Task: estimate the GGA-PBE result for Pt$_2$Ge (space group #194) (at 15 GPa).
Answer: atomic volume 14.8 Å3/atom

Task: estimate the GGA-PBEsol result for LiIn3As2Se2 (space group P-4m2).
Answer: atomic volume 27.0 Å3/atom

Task: estimate the PET-MAD-S 1.6 (machine-learned potential) result for IrPt3Si4 (space group Pm) (+1.2% biaxial strain in the (010) plane).
Answer: atomic volume 15.1 Å3/atom

Q: What does PET-OMAD-S (machine-learned potential) give for rock-salt CsCl?
A: The atomic volume is 40.9 Å3/atom.
As measured, it has a volume of 43.24 Å³/atom (diffraction).

Q: What does PBE+D3(BJ) give for BiSb$_3$Te$_6$ (space group #160)?
A: The atomic volume is 32.0 Å3/atom.

Q: What does PET-OMAD-S (machine-learned potential) give for InAl$_3$As$_4$ (space group #10) (at 5 GPa)?
A: The atomic volume is 18.3 Å3/atom.

Task: estimate the EAM (force field) result for Ag (space group Fm-3m) (at 7.5 GPa).
Answer: atomic volume 16.1 Å3/atom
Experimentally, Ag (Fm-3m) at ambient pressure has a volume of 17.06 Å³/atom (diffraction).

Q: What does GGA-PBE give for Pb$_2$ZrTiO$_6$ (space group #25)?
A: The atomic volume is 14.3 Å3/atom.

Task: estimate the PET-OMat-S (machine-learned potential) result for Co3Ge2Se2 (space group R-3m) (-1.2% uniaxial strain along [0001]).
Answer: atomic volume 15.0 Å3/atom

Q: What does GGA-PBE give for Li$_2$BiNbO$_6$ (space group #146)?
A: The atomic volume is 11.4 Å3/atom.

Task: estimate the DFT-LDA result for CaH$_2$GeO$_4$ (space group #122) (at 9 GPa).
Answer: atomic volume 9.2 Å3/atom

Q: What does GGA-PBE give for Sn$_3$As$_4$ (space group #215)?
A: The atomic volume is 28.8 Å3/atom.

Task: estimate the PET-OMat-S (machine-learned potential) result for cubic perovskite CsPbBr$_3$ (+3% equibiaxial strain in (111)).
Answer: atomic volume 44.2 Å3/atom
Experiment gives unstrained CsPbBr3 (Pm-3m) a volume of 40.45 Å³/atom (diffraction).

Task: estimate the GGA-PBE result for Sn$_4$PbGe$_3$ (space group #6).
Answer: atomic volume 33.0 Å3/atom

Q: What does MACE-MPA-0 (machine-learned potential) give for InBa$_2$NbO$_6$ (space group #123) (at 3 GPa)?
A: The atomic volume is 14.7 Å3/atom.

Task: estimate the PET-OMat-S (machine-learned potential) result for PbHF (space group #216).
Answer: atomic volume 17.2 Å3/atom

Q: What does GGA-PBE give for alpha-WO$_3$ (space group #129)?
A: The atomic volume is 14.2 Å3/atom.
Experimentally, it has a volume of 13.83 Å³/atom (diffraction).

Task: estimate the rev-vdW-DF2 result for PtPdSe$_4$ (space group #14) (-1% equibiaxial strain in (001)).
Answer: atomic volume 21.9 Å3/atom

Q: What does PBE+D3(BJ) give for NbSbBr (space group #156)?
A: The atomic volume is 23.0 Å3/atom.

Task: estimate the GGA-PBE result for Pd4GeSi (space group C2/m).
Answer: atomic volume 16.5 Å3/atom

Q: What does PBE+U give for Gd2Pt2In (space group Pbam)?
A: The atomic volume is 23.5 Å3/atom.

Task: estimate the MS2 result for Y2InGaO6 (space group P-6m2).
Answer: atomic volume 13.3 Å3/atom

Q: What does GGA-PBEsol give for Be$_5$Hf (space group #191)?
A: The atomic volume is 10.0 Å3/atom.

Task: estimate the GGA-PBEsol result for Cu$_2$CaSnSe$_4$ (space group #121).
Answer: atomic volume 25.3 Å3/atom